1. Hf₃TaSiGe [C2]: HSE06 calculated band gap 0.00 eV
2. Sc₃Ni₂Hg [P4/mmm]: HSEsol calculated band gap 0.00 eV
3. AgNCO [P2₁/m]: DD-PBE0 calculated band gap 5.41 eV
4. Zr₃TaC₂N₂ [R3̄m], biaxially strained by +2% in the (0001) plane: TPSS calculated band gap 0.00 eV
5. PtCo₅Al₆ [Cmmm]: PBEsol+SOC calculated band gap 0.00 eV
6. Y₄Au₃Zn [P4/mmm]: HSE06 calculated band gap 0.00 eV
7. Nb₃WAl₂C₂ [P3m1]: vdW-DF-cx calculated band gap 0.00 eV
8. Cu₂NiSn [R3m], under 7.5 GPa pressure: HSE06 calculated band gap 0.00 eV
9. Fe₅Mn₆Ge [Immm]: PBEsol (remark: doubtful) calculated band gap 0.00 eV
10. W₂TiMoS₈ [P3m1]: BEEF-vdW calculated band gap 0.00 eV
11. CaSiF6 [R-3], -2% uniaxial strain along [0001]: LDA calculated band gap 7.28 eV
12. BeCuGaSe3 [Cc]: HSE06 calculated band gap 2.11 eV
13. SrPdAgAsSb [P4/nmm], at the lattice parameters of SrPdCuAsSb: MS-B86bl calculated band gap 0.00 eV
14. C₆ClI₂N₃O₆ [C2]: HSE06+D3(BJ) calculated band gap 3.06 eV
15. TiZnAl [P6₃/mmc], under uniaxial strain of +1% in the [11̄00] direction: MS1 calculated band gap 0.00 eV
16. NaMnPO5 [P-1], +4.5% shear strain between [001] and [010]: HSE06 calculated band gap 2.34 eV
17. LaAlO₃ (LAO) [Imma], at the lattice parameters of LaVO₃: PBEsol+U calculated band gap 3.74 eV [expt.: unstrained LaAlO3 (R-3c): band gap = 5.6 eV (single crystal, optical measurement)]
18. ZnCoS₂ [P4̄m2]: HSE12s calculated band gap 3.24 eV
19. Cu₂GeSe₃ (copper germanium selenide) [Cc], +1% strain along [100], no Poisson relaxation: HSE06 calculated band gap 0.39 eV [expt.: unstrained Cu2GeSe3 (Cc): band gap = 0.81 eV (300 K, optical absorption edge)]
20. MgPd5Ga2 [I4/mmm]: PBEsol+DMFT calculated band gap 0.00 eV
21. MnRu₂As [P4/mmm], FM configuration: PBEsol calculated band gap 0.00 eV
22. NaAg₃HfTe₄ [P4̄3m]: MVS calculated band gap 2.38 eV
23. ZnIn₂SnO₆ [R3]: DD-r²SCANH calculated band gap 3.71 eV
24. LiAlO₂ (lithium aluminum oxide) [Aem2]: HSE06 calculated band gap 5.25 eV
25. LaSeH [P-6m2]: GW (G0W0 from r²SCAN) calculated band gap 3.20 eV
26. Y3Ni4Pb4 [Immm]: HSE06 calculated band gap 0.00 eV
27. CuAsN₂ [I4̄2d], at the lattice parameters of CuPN₂: vdW-DF2 calculated band gap 0.26 eV
28. ordered Ga₀.₂Al₀.₈As [I4̄m2], +2% strain along [110], no Poisson relaxation: HSE06 calculated band gap 2.06 eV
29. marcasite iron ditelluride: r²SCAN+rVV10 calculated band gap 0.38 eV [expt.: band gap = 0.35 eV (electrical transport)]
30. CsLiZrF₆ [P312], biaxially strained by +3% in the (0001) plane: evGW0@r²SCAN calculated band gap 11.12 eV
31. TiP₂O₆F₂ [P3̄m1]: AK13 calculated band gap 2.69 eV
32. Re5Ag3 [Cmm2]: HSE06 calculated band gap 0.00 eV